Compound	Symmetry	Method	Remark	Elastic tensor component C33 [GPa]	Elastic tensor component C44 [GPa]	Elastic tensor component C66 [GPa]	experiment
chalcopyrite AgGaSe2	I-42d	r2SCANh	-	68.2	21.7	27.4	C33 = 70.7 GPa (inelastic neutron scattering), C44 = 21.2 GPa (inelastic neutron scattering), C66 = 24.7 GPa (inelastic neutron scattering)
AlGdO₃ perovskite	-	vdW-DF3-opt2	-	370	137	150	-
epsilon-FeSi	P213	PBE0	-	308	137	137	C44 = 139.2 GPa (single crystal, 6.5 K, ultrasonic pulse-echo)
rock-salt BaSe	Fm-3m	revPBE+D3	-	92.6	14.0	14.0	-
rock-salt EuS	Fm-3m	HSEsol	-	136	28.9	28.9	C44 = 27 GPa (ultrasonic velocity)
chalcopyrite InCuSe₂	-	PBE+D3	-	77.3	30.7	30.4	-
rock-salt TaC	Fm-3m	r²SCAN	-	753	191	191	C44 = 190 GPa (B1, single crystal, neutron data)
halite (NaCl)	-	optB86b-vdW	-	59.1	12.7	12.7	C44 = 12.6 GPa (rocksalt, single crystal, adiabatic), C66 = 12.8 GPa (single crystal)
crocoite (CrPbO₄)	-	PBE0	-	36.9	24.2	16.1	-
Be4Si2O7(OH)2	Cmc21	r2SCAN+D3	-	243	98.2	65.3	-
aluminate sodalite WAl₆Ca₄O₁₆	I-43m	PBE+D3	D3 may have made this false	107	51.5	51.5	-
half-Heusler HfCoSb	F-43m	optB86b-vdW	-	287	74.9	74.9	-
monoclinic As₂Te₃	-	GGA-PBE	-	30.0	28.5	4.7	-
spinel Cr₂CdSe₄	-	MS2	-	99.8	37.9	37.9	-
triclinic CuWO4	P-1	PBE+U	-	154	66.0	62.7	-
Na₃Li(SO₄)₂·6H₂O	R3c	BEEF-vdW	-	54.2	13.0	14.8	-
LiCrGe2O6	P21/c	rVV10	-	162	54.1	62.0	-
MnBaF₄	Cmc2₁	MS2	-	67.2	19.7	21.8	-
rock-salt LiCl	Fm-3m	r²SCAN	-	63.3	27.0	27.0	C44 = 25 GPa (cubic, 298 K)
goslarite (ZnSO₄·7H₂O)	-	HSEsol	-	39.3	13.0	20.6	-
AlB2-type TaB₂	-	GGA-PBEsol	-	478	227	240	-
InSb-I	-	HSE06+D3	-	71.8	33.6	33.6	C44 = 30.2 GPa (single crystal, 300 K)
NaCrSi2O6	C2/c	r2SCAN+rVV10	-	308	75.5	105	-
alpha-BeH2	Ibam	rev-vdW-DF2	-	91.1	33.3	23.9	-
AlSb	F-43m	MS2	-	85.4	40.6	40.6	C44 = 41.55 GPa (sphalerite, 300 K, ultrasonic wave propagation)
euclase (BeAlSiO₅H)	-	PBE+D3	-	304	102	76.7	-
MgO	Fm-3m	revPBE+D3	-	316	146	146	C44 = 155 GPa
zircon-type VHoO₄	-	HSEsol	-	355	52.5	19.6	C33 = 310.5 GPa, C44 = 48.5 GPa, C66 = 16.1 GPa
cubic SrF₂	Fm-3m	revPBE	-	107	24.3	24.3	C44 = 31.28 GPa (fluorite, single crystal, 300 K, ultrasonic)
CsCl-type CsI	-	r2SCAN0	-	24.0	6.3	6.3	C44 = 6.2 GPa (single crystal, 298 K, adiabatic)
ZnTe	F-43m	r2SCAN+D4	-	73.2	34.2	34.2	C44 = 30.8 GPa (cubic)
rock-salt YSb	-	rVV10	-	143	24.3	24.3	-